Computed values

According to DD-r2SCAN + one-dimensional multiphonon theory with HSE06 coupling, a complex of a nitrogen monovacancy and a scandium substitutional on gallium in gallium nitride (net magnetization 1 μB (q = 0), 2 μB (q = -1)) (remark: the spin is unsure; such values missed their lab check badly, and real capture can be far faster) has a direct multiphonon electron capture cross-section at 300 K, charge state 0 of 6.1e-17 cm².

According to harmonic transition-state theory on RPBE//rev-vdW-DF2, the reaction Al(EtCp)Cl2* → AlCl2* + (EtCp)* on Al/Co-terminated CoAl(110) (remark: the program warned about an electronic state) has a log10 of the forward rate coefficient in s⁻¹ at 200 °C of 10.2, a log10 of the forward rate coefficient in s⁻¹ at 300 °C of 10.8, a log10 of the forward rate coefficient in s⁻¹ at 400 °C of 11.2, a log10 of the reverse rate coefficient in s⁻¹ per surface site at 300 °C, for unit coverages of the reacting species of 8.7 and a log₁₀ of the surface reaction probability per collision from the gas phase at 300 °C of 0.0.

At the PBE0-D3(BJ) on r2SCAN+rVV10 geometries level, the reaction Al-O + H2O → Al-OH + H-O of one molecule with one Al-O bond in Al2SiO5 with an amorphous structure (one typical site with d(Al–O) = 1.87 Å, CN(attacked Al) = 5 O, CN(leaving O) = 4 Al, ∠Al–O–Al = 84°, 123° and 138° to this bond) (remark: barely checked against measurements; a learned potential made the glass; other bonds change too; probably about 0.2 eV too low, to judge by coupled cluster on molecules; the search is unsure in glasses with a metal; the highest of 2 saddles; includes the molecule's move from another atom, where it may react more easily) shows an activation barrier ΔE‡ referenced to the molecule's most stable precursor state at the bond of 2.18 eV.

At the LC-ωPBE-D3(BJ)/SMD//B3LYP-D4 level, the Si(OH)2O(SiH2O) ring + OH⁻ reaction (aqueous, Si-O cleavage at Si(OH)2-O, strained SiO2 cluster model) (associative pathway, 3 additional explicit waters, etchant concentration 1 mol/L) (remark: this method missed its lab check) shows a Gibbs free energy of activation ΔG‡ at 25 °C for the greatest climb from the reactants or any previously reached minimum of 40.3 kJ mol⁻¹ and a log10 of the pseudo-first-order Eyring rate constant per bond in s⁻¹ at 25 °C and 1 mol/L etchant of 5.7.

At the PBE0-D3(BJ)//ωB97X-D3(BJ) level, the gas-phase dissociative ionization e⁻ + ZrOF2 → ZrOF + F⁺ + 2 e⁻ (remark: not checked against measurements) shows a thermochemical onset at 0 K of 23.78 eV.

At the r2SCAN with a full core hole level, an O atom (neighbours Ga at 1.81 Å (which has 4 O), In at 2.06 Å (6 O), In at 2.30 Å (6 O); 2.9 Å from the defect) at an O vacancy (charge 0; the missing O was bonded to 1 In and 2 Ga; nearest metals Ga at 1.6 Å, In at 2.2 Å, Ga at 3.1 Å, Ga at 3.7 Å and In at 3.8 Å) in amorphous In-Ga-O with In:Ga = 1:1 (remark: such values missed their lab check; a learned potential made the glass) shows an O K-edge XAS onset shift vs. the same atom in the defect-free structure of -0.25 eV and an O K-edge XAS centroid shift vs. the same atom in the defect-free structure of -0.28 eV.

At the r2SCAN+rVV10 level, a free-standing (001) film of 8 cation layers cut from monoclinic (P21/c) HfO2 (bare) (remark: not checked against measurements; the k-mesh can miss a band edge) shows an EA (bulk band edge, mean of both faces) of 3.20 eV.

According to r²SCAN, hexagonal PbTaSe2 [#187] (remark: the lattice has imaginary phonons at 295 K in one or more functionals) has a cell parameter a of 3.470 angstrom and a c-axis length of 9.414 angstrom. As measured, it has a = 3.44, c = 9.35 Å (diffraction).

According to ωB97M-V//ωB97X-D3(BJ), the gas-phase ion-pair formation e⁻ + HfCl3(SMe) → HfCl3⁺ + SMe⁻ + e⁻ (remark: not checked against measurements) has a thermochemical onset at 0 K of 9.84 eV.

At the HSE06 level, interstitial O in loosely packed, low-density amorphous InGaZnO4 (5.24 g/cm³) (mean across sites) (remark: a learned potential made the glass; not checked against measurements, and a related check on crystals missed; the RPA puts such levels lower in energy) shows a (0/2−) level's depth below the conduction band minimum of 1.07 eV.

At the r2SCAN+rVV10//rev-vdW-DF2 level, the reaction SiI2N(CH3)2* → N(CH3)2* + SiI2* on Si-terminated tetragonal MoSi2(112) (remark: not checked against measurements; a pose with a barely broken bond is lower) shows a reaction energy for separately adsorbed reactants and products of 0.10 eV.

According to r2SCAN-D4/SMD//B3LYP-D4 with no outer waters, the aqueous conversion of [SiO(C2H5O2)(OH)2]⁻ (tetrahedral, singlet, ligand bound by 1 alcohol O, protonated at alcohol O) to [Si(C2H5O2)(OH)4]⁻ (trigonal bipyramidal, singlet, ligand bound by 1 alcohol O, protonated at alcohol O) (balanced by liquid water; ligand, in any protonation state: ethylene glycol) (remark: not checked against measurements) has a standard Gibbs energy difference (products − reactants) at 25 °C of 22.6 kJ mol⁻¹.

At the transition-state theory with Eckart tunneling on PW6B95-D3(BJ)//ωB97X-D3(BJ) level, the gas-phase reaction MoH2Cp2 + Si(OH)4 → MoH2(OSi(OH)3)Cp + CpH (second reactant: a molecular model of a silanol, in a model with no Si-H; surface modeled: silica) (remark: not checked against measurements; part of the path wasn't followed, so the barrier may be higher) shows a log₁₀ of the rate coefficient in cm³ molecule⁻¹ s⁻¹ at 100 °C in the high-pressure limit of -37.3, a log₁₀ of the rate coefficient in cm³ molecule⁻¹ s⁻¹ at 200 °C in the high-pressure limit of -32.8, a log₁₀ of the rate coefficient in cm³ molecule⁻¹ s⁻¹ at 300 °C in the high-pressure limit of -29.8 and a log₁₀ of the rate coefficient in cm³ molecule⁻¹ s⁻¹ at 400 °C in the high-pressure limit of -27.7.

At the LAK + Landauer transport level, Ni on the Al site at the Σ3 (112)[1-10] symmetric tilt grain boundary of CsCl-type RuAl (1.15 solute atoms/nm²) (remark: the same calculation in r2SCAN missed its lab check on pure metals' clean boundaries; a lower, rearranged form isn't counted; may not be converged) shows a ΔRA relative to the clean boundary of 0.132 fΩ m², a specific resistance (resistance × area) of 0.829 fΩ m², an average electron reflection coefficient of 53.1 % and an area-normalized Landauer conductance of 0.6400 ×10¹⁵ S/m².

At the HSE06 ΔSCF on r2SCAN geometries level, a metal with a share of the trapped electrons at interstitial H (charge -1; with two electrons trapped on metals) in amorphous In-Ga-O with In:Ga = 3:1 (remark: not checked against measurements; a learned potential made the glass; without the cell's charged background, about 0.2 eV higher per unit of positive charge; most sites may ionize in a larger cell; some sites aren't minima in HSE06; some sites include a lasting rearrangement of the glass; most sites are probably less stable than at charge +1) shows a mean shift in In 3d core-electron binding energy (ΔCEBE) across 25 sites where the atom is indium, measured from that element's average in the defect-free film of -0.55 eV, an In 3d binding energy minus its mean value in the defect-free film (minimum over 25 In sites) of -1.05 eV, a XPS binding-energy shift of In 3d from the indium average in the defect-free film (highest value among 25 sites where the probed atom is In) of -0.10 eV, a mean shift in In 3d core-electron binding energy (ΔCEBE) across the 5 sites whose first coordination shell is 3 O, measured from the In average in the defect-free film of -0.50 eV, a mean shift in In 3d core-electron binding energy (ΔCEBE) across the 13 sites whose first coordination shell is 4 O, measured from the In average in the defect-free film of -0.50 eV and a mean shift in In 3d core-electron binding energy (ΔCEBE) across the 7 sites whose first coordination shell is 5 O, measured from the In average in the defect-free film of -0.67 eV.

According to HSE06-D3(BJ)//r2SCAN+rVV10, the reaction O-H* + Mo(cht)(CO)3 → O-Mo(CO)3(cht·H)* (Mo(cht)(CO)3 = tricarbonyl(cycloheptatriene)molybdenum) at a full inhibitor layer of (dimethylamino)trimethylsilane (bound by SiMe3(NMe2) + H* → SiC3H9* + C2H7N; 2.8 per nm²), less one molecule per cell, on a-SiO2 (4.1 OH/nm²) (A = 1.45 nm² per cell) (remark: not checked against measurements; one patch of a glass that a learned potential made; the slab has a lower form) has an adsorbed-product state energy with respect to the isolated reactants of -0.10 eV.

According to PBEsol ΔSCF on r2SCAN+rVV10 geometries, a C atom (bonded to H, C and S, and to Ru of the surface; one of 2 alike) of intact adsorbed thiophene on uncovered (0001) face of ruthenium (areal coverage of 0.99 per square nanometer) (remark: its lab check passed, but had no case like this; at best metastable, as a reacted form is lower) has an EB(C 1s) (EF = 0, calibrated to one experimental line) of 284.57 eV.

According to r2SCAN + a Boltzmann size-effect model, Heusler Pd2ScAl [Fm-3m] ((111) top surface, current along [10-1], single crystal with fully diffuse surfaces) (remark: not checked against measurements; its bulk resistivity comes from a calculation that missed its lab check; the lattice has imaginary phonons at 295 K in one or more functionals) has a square-wire resistivity at 295 K and 5 nm linewidth of 44.7 μΩ cm, a square-wire resistivity at 295 K and 10 nm linewidth of 32.4 μΩ cm and a square-wire resistivity at 295 K and 20 nm linewidth of 26.4 μΩ cm.

At the LC-ωPBE-D3(BJ)/SMD//B3LYP-D4 level, the reaction of F⁻(aq) with the low-k SiOCH model cluster Si(OSiH3)3-CH3 that breaks the Si–C bond (associative pathway, 3 additional explicit waters, etchant concentration 1 mol/L) (remark: this method missed its lab check; B3LYP-D4 and ωB97M-V disagree, so the saddle may be misplaced) shows a Gibbs free energy of activation ΔG‡ at 25 °C for the greatest climb from the reactants or any previously reached minimum of 199.8 kJ mol⁻¹ and a log10 of the pseudo-first-order Eyring rate constant per bond in s⁻¹ at 25 °C and 1 mol/L etchant of -22.2.

According to ωB97X-D3(BJ), the pre-reaction complex of the gas-phase protolysis RhCl(CO)2 + H2O2 → Rh(OOH)(CO)2 + HCl (singlet spin state) has a H–Cl distance (bond formed in the reaction) of 2.13 angstrom and a H-Cl MBO (bond formed on reaction) of 0.13.

According to detailed balance with unit sticking on optB88-vdW//rev-vdW-DF2, TiI4 adsorbed on Si-terminated TiSi2(111) (Strukturbericht C54) (remark: the same calculation in rev-vdW-DF2 missed its lab check on binding energies; some starts fell apart, so it may be short-lived) has a log10(kd/s⁻¹) for desorption at 200 °C of 2.8, a log10(kd/s⁻¹) for desorption at 300 °C of 5.3 and a log10(kd/s⁻¹) for desorption at 400 °C of 7.0.

According to r2SCAN+rVV10, a free-standing (100) film of 6 cation layers cut from θ (C2/m) Al2O3 (indexed on a 11.8 × 2.9 × 5.6 Å cell, at +2% biaxial strain, bare) (remark: not checked against measurements) has a d_1,2 (cation layers numbered from the surface, mean of both surfaces) of 2.800 angstrom, a d_2,3 (cation layers numbered from the surface, mean of both surfaces) of 2.754 angstrom and a d_3,4 (cation layers numbered from the surface, mean of both surfaces) of 2.803 angstrom.

According to HSE06 (partly with r2SCAN force constants) + T-matrix and Boltzmann transport, cadmium at a substitutional site in diamond (carbon) (q = +1, S = 3/2, without phonon–carrier scattering, n_def = 1×10²⁰ cm⁻³) (remark: the same calculation in r2SCAN missed its lab check on dopants that give free carriers; leaves out scattering by the defect's spin or reorientation; from a small supercell, whose images affect the defect strongly) has a lattice thermal conductivity κL at 300 K in the mass-only approximation for defect scattering of 574 W/m·K and a LTC at 300 K with the defect modelled solely by changes in interatomic force constants of 840 W/m·K.

At the RPBE + transition-state theory with r2SCAN vibrations level, Hf vacancy in Hf2Si [I4/mcm] (remark: the same calculation in r2SCAN missed its lab check on diffusion in compounds) shows a log10 of the defect diffusivity in the basal plane in cm²/s at 300 °C of -17.0.

According to CCSD(T)//ωB97X-D3(BJ), the gas-phase dissociative electron attachment e⁻ + MgH(iPr) → MgH + iPr⁻ (remark: not checked against measurements) has a thermochemical onset at 0 K of 2.45 eV.

At the HSE06 on r2SCAN+rVV10 geometries level, the 180° wall between polar domains on the (11-20) plane of wurtzite Al0.750Sc0.125B0.125N (a-plane (armchair) inversion domain boundary, one random occupation of 240 lattice sites) (remark: not checked against measurements) shows a DW energy of 186 mJ/m² and an average activation energy per unit wall area for moving a flat domain wall by one step of 172 mJ/m².

At the RPBE level, an antimony substitutional on tantalum in rock-salt tantalum carbide [#225] (remark: not checked against measurements) shows a relaxation volume of 5.8 Å³, a biaxial strain coefficient of the formation energy, (001) plane, tensile strain positive of -184 meV/% and a strain coefficient of the formation energy for uniaxial stress along [100], tension positive of -78 meV/%.

At the PBEsol + non-self-consistent spin-orbit coupling on rescaled r2SCAN geometries level, a free-standing 1.06 nm thick (110) film of cubic IrAl [#221] (5-atomic-layer slab, ordered Cl adsorption on the top side at a coverage of 7.9 × 10¹⁴ atoms/cm²) shows a Fermi-level DOS normalized per conductor atom of 0.305 states/(eV atom).

At the RPBE level, tin at the coincidence-lattice interface of copper (111) with the tantalum-terminated (0001) face of WC-type TaN (Γ = 1/0.66 atoms/nm², 4:3 interface supercell, twisted by 30°, TaN lattice strained -0.6% and -0.6%) (remark: the same calculation in r2SCAN missed its lab check; an idealized interface, with no sites tried inside the TaN; the conductor would break within itself first) shows a Rice-Wang ΔW_sep per solute, solute retained on the cleaved Cu surface (< 0 embrittling) of -1.03 eV.

According to r2SCAN+rVV10//rev-vdW-DF2, the conversion of adsorbed CH3C(O)CC(CH2)O and adsorbed oxygen into adsorbed CH3C(O)CC(CH)O and adsorbed OH on Mo(110) (remark: the same calculation in rev-vdW-DF2 missed its lab check) has an ETS − EIS, with the reactants adsorbed separately as the initial state of 1.56 eV.

According to HSE06 ΔSCF on r2SCAN+rVV10 geometries, a Cl atom (bonded to Cl; accepting an H bond from N) of intact adsorbed Cl2 on amorphous Si3N4 with 4.3 NH2 and 4.3 NH per nm² (coverage 0.86 per nm²) (remark: not checked against measurements; one small patch, and a learned potential made the glass; the surface is metastable, as it has a lower form; less sure, as electrons probably drifted into a level that the hole pulls down) has a Cl 2p3/2 core-electron binding energy shift (ΔCEBE) relative to Cl bound to Cl in an isolated Cl2 molecule of -5.80 eV.

At the PBEsol (partly with r2SCAN force constants) + T-matrix and Boltzmann transport level, a tungsten substitutional on silicon in 4H-silicon carbide [#186] (4H, Si(k) site, q = +2, defect concentration 1×10²⁰ cm⁻³, free-carrier scattering neglected) (remark: the same calculation in r2SCAN missed its lab check on dopants that give free carriers; the defect's scattering is probably a little low; from a small supercell, whose images affect the defect strongly) shows an avg. phonon-defect relaxation rate 1/τ_def (f = 2 THz) of 5.0 ns⁻¹, an avg. phonon-defect relaxation rate 1/τ_def (f = 3 THz) of 120 ns⁻¹, an avg. phonon-defect relaxation rate 1/τ_def (f = 4 THz) of 590 ns⁻¹, an avg. phonon-defect relaxation rate 1/τ_def (f = 6 THz) of 120 ns⁻¹, an avg. phonon-defect relaxation rate 1/τ_def (f = 8 THz) of 90 ns⁻¹ and an avg. phonon-defect relaxation rate 1/τ_def (f = 12 THz) of 96 ns⁻¹.